Simulation summary

Formula	Symmetry	Case	Theory	Atomic volume [Å³ per atom]	measured
CdAlSbTe	Pmm2, No. 25	spin-unpolarized	r²SCAN+rVV10	31.7	-
Dy2SnSe	I4_1/amd, No. 141	-	r2SCAN meta-GGA	27.0	-
Bi7Ga16WS32	I4, No. 79	-	r2SCAN meta-GGA	24.6	-
ScGa(BO3)2	R-3, No. 148	-	r2SCAN meta-GGA	9.3	-
Y6GaSi2	Immm	-	r2SCAN meta-GGA	25.8	-
NpTi2O6	C2/m, No. 12	-	HSE06 hybrid DFT	12.3	-
B-ditantalum pentoxide	-	-	HSE06 hybrid DFT	12.0	Ta2O5 (Pmmm): volume = 12.73 Å³/atom (diffraction)
K2CdO2	Pbcn, No. 60	-	r2SCAN meta-GGA	19.1	volume = 19.20 Å³/atom (diffraction)
Zr2Al4C5	R-3m, No. 166	-	r2SCAN meta-GGA	12.0	Zr2Al4C5 (R3m): volume = 11.86 Å³/atom (diffraction)
Ag2ZnIn2S5	I-42d, No. 122	-	r2SCAN meta-GGA	23.5	-
Zr2Zn2Al	I4/mmm, No. 139	-	r2SCAN meta-GGA	17.7	-
La2CuSi2	C2/m, No. 12	-	r2SCAN meta-GGA	23.0	-
HfTe4	P4/mcc	-	r²SCAN+rVV10	31.3	-
chromium silicon tritelluride	R-3, No. 148	-	r²SCAN+rVV10	27.9	-
ordered ZnTe0.75Se0.25	P-43m, No. 215	-	r2SCAN meta-GGA	27.1	-
CsYHgTe3	Cmcm, No. 63	-	r²SCAN+rVV10	36.8	-